With MACE-MPA-0 (machine-learned potential), we obtain for PtPdCo2Si4 in Pm a mean atomic volume of 13.4 Å³ per atom.
With r2SCAN, we obtain for alpha-tin (+1.5% biaxial strain in the (001) plane) a mean atomic volume of 36.0 Å³ per atom. Experimentally, unstrained Sn (Fd-3m) has a volume of 34.19 Å³/atom (diffraction).